Computed values

Compound	Symmetry	Case	Theory	Remark	Result	measured
1T-HfS2	P-3m1	at 2 GPa	optB88-vdW	-	computed minimum direct band gap 1.793 eV	-
orthorhombic ZnCd2STe2	Imm2	-	evGW0@r2SCAN	-	computed minimum direct band gap 1.548 eV	-
rhombohedral ZnLuPO	R-3m	-	LDA	-	computed minimum direct band gap 0.961 eV	-
Cs2Zn2SnTe4	C2/m	on the lattice of Cs2Cd2SnTe4	LDA	-	computed minimum direct band gap 0.889 eV	-
orthorhombic BiInO4	Cmmm	+1.5% biaxial strain in the (001) plane, other dimensions held	HISS	-	computed minimum direct band gap 1.924 eV; energy relative to the unstrained structure 6.702 meV per atom; average in-plane stress (tensile positive) 5.511 GPa	-
cubic TaKO3	Pm-3m	+1.8% shear strain between [001] and [110]	HSE	-	computed minimum direct band gap 4.094 eV	unstrained TaKO3 (Pm-3m): smallest direct gap = 4.35 eV (single crystal, spectroscopic ellipsometry)
Y2C3N6	C2/m	-	rVV10	-	computed minimum direct band gap 2.455 eV	-
Ba3HfZrTiO9	P3m1	-1% biaxial strain in the (0001) plane	LDA	-	computed minimum direct band gap 2.701 eV	-
trigonal ordered Sc0.5Al0.5N	P3m1	-2.4% biaxial strain in the (0001) plane	GGA-PBEsol	-	computed minimum direct band gap 2.891 eV	-
trigonal ZnO	P3m1	+2.4% biaxial strain in the (0001) plane	TASK	-	computed minimum direct band gap 1.926 eV	unstrained ZnO (wurtzite, P63mc): band gap = 3.2 eV
tetragonal InNaBr4	I-4	-	HSE	-	computed minimum direct band gap 4.365 eV	-
tetragonal Zn2La2PSbO2	P4mm	-1.5% uniaxial strain along [100]	HSE	-	computed minimum direct band gap 0.779 eV	-
CsAlSeS	Ama2	+0.5% uniaxial strain along [001]	r²SCAN	-	computed minimum direct band gap 3.586 eV	-
tetragonal RbCsTe	P4/nmm	+3% biaxial strain in the (001) plane	GGA-PBEsol	-	computed minimum direct band gap 1.869 eV	-
tetragonal ordered In0.5Al0.5P0.75As0.25	P-4m2	+3% uniaxial strain along [110]	LDA (VWN)	-	computed minimum direct band gap 0.884 eV	-
MgCd2Hg2Se5	I-4m2	-	optB86b-vdW	doubtful: the gap is so narrow that the bands may be crossed or inverted	computed minimum direct band gap 0.057 eV	-
zinc-blende ZnTe	-	+2.4% uniaxial strain along [001], other dimensions held	HSE	-	computed minimum direct band gap 2.076 eV	unstrained ZnTe (F-43m): band gap = 2.26 eV (bulk)
monoclinic InCsS2	C2/c	-	GW (G0W0@HSE06)	-	computed minimum direct band gap 4.417 eV	-
AlInSbBi	Pmm2	-0.8% biaxial strain in the (010) plane	HSE	-	computed minimum direct band gap 0.212 eV	-
tetragonal CdGeN2	I-42d	+1.6% biaxial strain in the (001) plane, other dimensions held	PBEsol+D3(BJ)	-	computed minimum direct band gap 0.661 eV	-
monoclinic ReBi2CuO6	C2/m	-	r²SCAN	-	computed minimum direct band gap 0.617 eV	-
tetragonal AuBGeO4	I-4	on the lattice of AgBGeO4	r2SCAN0	-	computed minimum direct band gap 3.516 eV	-
Ag2GaAlSe4	I-4	-	AM05	-	computed minimum direct band gap 0.716 eV	-
Sn2TaNbO7	Cm	+3% uniaxial strain along [001]	GGA-PBEsol	-	computed minimum direct band gap 1.763 eV	-